Simulation summary

In4Ga3AlN8 in P-4 by PBE → lattice constant a 4.781 Å, lattice constant c 9.530 Å, density 6.154 g/cm³, mean distance to the nearest neighbour 2.013 Å
Na₂AuInP₂ in P4̄m2 by PBE → density 5.367 g/cm³, mean distance to the nearest neighbour 2.792 Å, lattice constant a 4.253 Å, lattice constant c 7.180 Å, mean distance from the Au site to its 12 nearest neighbours 3.011 Å
TaCoCu in Cmcm, +3% shear strain between [001] and [010] by PBEsol → net moment 0.18 μB/atom
Sn₂Ge₃ in Cm by r2SCAN → lattice constant a 14.13 Å, lattice constant b 4.272 Å, lattice constant c 10.45 Å, density 5.497 g/cm³, mean distance to the nearest neighbour 2.535 Å, β of the conventional cell 119.3 °
YSc₆InN₈ in C2/m, at 9 GPa by PBE → calculated band gap 0.39 eV
ZnSiCl6, sheet by PBEsol (remark: without LO-TO splitting) → top optical phonon 473 cm-1
TaPdGe in P-62m by PBE → energy of formation -0.33 eV/atom
Hf₃Se₂S₄ in P1̄ by PET-OMAD-S+D3(BJ) (machine-learned potential) → shear modulus (Hill average) 32.43 GPa, Young's modulus (Hill average) 78.32 GPa, Poisson's ratio (Hill average) 0.207
MoVTe4 in P-6m2 by optB88-vdW → largest spin moment on one atom 1.174 μB
FeCoNi in P2/m, uniaxial [001] strain of +1.6%, laterally clamped by WC → net moment 1.64 μB/atom; vs experiment: unstrained Fe0.333Co0.333Ni0.333 (alloy, Fm-3m): saturation moment per atom 1.702 μB (5 K, SQUID magnetometry)
NaLiAg₂In₄S₈ in C2 by PBE → calculated band gap 1.21 eV
GaAs in P63/mmc by PBEsol → volume 18.9 Å³/atom; vs experiment: GaAs (F-43m): volume 22.59 Å³/atom (diffraction)
ZnSnPAs in I212121 by PBE → energy of formation -0.19 eV/atom
YScN2 in P3m1 by PET-MAD-S 1.6 (machine-learned potential) → lowest optical phonon at the zone centre (negative if imaginary) 86.92 cm⁻¹
MgMnSn2H6 in Amm2 by PBEsol → density of states within about 0.2 eV of the Fermi level 0.259 states/eV per atom, spin polarisation near the Fermi level -39.67 %, largest spin moment on one atom 2.666 μB
ZnSiO₃ in Imm2, initial space group Imm2 by r2SCAN (remark: without LO-TO splitting) → top optical phonon 904 cm-1
cubic PbTiO₃ by PET-MAD-S 1.6+D3(BJ) (machine-learned potential) → volume 12.1 Å³/atom; vs experiment: PbTiO3 (P4mm): volume 12.68 Å³/atom (298 K, diffraction)
La2NiSnO6 in P21/c, +1% biaxial strain in the (001) plane by r2SCAN → largest spin moment on one atom 1.658 μB
GeSiO₄ in P2₁, uniaxial [100] strain of +1.5% by SevenNet-l3i5 (machine-learned potential) → energy relative to the unstrained cell 0.565 meV/atom, uniaxial stress, positive in tension 0.783 GPa
Cu2NiAl in Fm-3m by SevenNet-l3i5 (machine-learned potential) → volume 12.0 Å³/atom
ZnAl in Fd3̄m by SCAN → density of states within about 0.2 eV of the Fermi level 0.340 states/eV per atom, mean Fermi velocity 13.75 10⁵ m/s
HfSSe, atomically thin sheet by MS2 → electron affinity 5.07 eV
CoZrSi₂ in Pmn2₁ by PBE → calculated band gap 0.00 eV
Cu2InGaSe4 in I-4, -0.75% biaxial strain in the (110) plane by PBE → volume 23.9 Å³/atom